DFT results

| Formula | Space group | System | Theory | Remark | Net magnetic moment [μB per atom] | lab value |
|---|---|---|---|---|---|---|
| trigonal CrNiSe2 | P-3m1, No. 164 | at 2.5 GPa | GGA-PBE | - | 0.55 | - |
| orthorhombic chromium diantimonide (CrSb2) | Pnnm, No. 58 | - | SCAN | - | 1.00 | CrSb2 (I4/mcm): saturation moment per atom = 0.4 μB (saturation moment) |
| rhombohedral In3V2As3 | R32, No. 155 | - | GGA-PBEsol | - | 0.53 | - |
| SrFeCO2 | P4/mmm | - | LAK | - | 0.37 | - |
| trigonal MnCuTe2 | P-3m1, No. 164 | - | RPBE | - | 1.02 | - |
| orthorhombic MnFe2Pd4Pt5 | Pmm2, No. 25 | +1% strain applied along the [010] axis | r²SCAN | - | 1.16 | - |
| rhombohedral HfVSe4 | R-3m, No. 166 | - | SCAN | - | 0.33 | - |
| La2MnFeO6 | R-3 | +1% uniaxial strain along [0001] | LDA | not the ground state | 0.10 | - |
| TiNbCoAl3 | Amm2 | - | GGA-PBE | - | 0.14 | - |
| cubic MnFe3N | Pm-3m, No. 221 | -3% [110] uniaxial strain, lateral dimensions fixed | GGA-PBEsol | doubtful | 0.39 | - |
| tetragonal CrMnTe2 | P4/mmm, No. 123 | - | r²SCAN | - | 2.25 | - |
| FeIr3Sn4 | R3 | - | GGA-PBE | not the ground state | 0.17 | - |
| orthorhombic TaTiO4 | Cmmm, No. 65 | - | GGA-PBE | - | 0.12 | - |
| monoclinic Na3Cr3GeO8 | P2/m, No. 10 | +2% strain applied along the [010] axis | GGA-PBEsol | - | 0.20 | - |
| FePtNi2 | Pmma | +2.4% uniaxial strain along [100] | RPBE | - | 1.21 | - |
| trigonal Co5Al2Cu | P3m1, No. 156 | - | GGA-PBEsol | - | 0.82 | - |